Compound	Space group	Functional	Volume [Å³ per atom]	measured
ordered CuAlTe1.5Se0.5	C2, #5	HSE06	26.1	-
CuV2O6	P-1, #2	r2SCAN	12.3	-
Hg8Pb3	P-1, #2	r2SCAN	27.7	-
SiSe2	P21/c, #14	r²SCAN+rVV10	28.2	SiSe2 (Ibam): volume = 28.25 Å³/atom (diffraction)
CsGaS2-mC16	C2/c	r2SCAN	31.6	volume = 30.83 Å³/atom (diffraction)
ZnNiMnO4	Imma, #74	r²SCAN+U	10.2	-
Cu3Mo2O8(OH)2	P-1	r²SCAN+U	12.2	volume = 12.19 Å³/atom (296 K, diffraction)
Y5SnSe4	I4/m, #87	r²SCAN+rVV10	25.0	-
Pb2La4Cl3	P-3m1, #164	rev-vdW-DF2	31.6	-
Ni2Zn3Si	Fd-3m, #227	r2SCAN	12.4	-
pseudobrookite-type CoTi2O5	-	r²SCANh	11.3	-
Zn2TaN3	Cmc21, #36	HSE06	13.9	-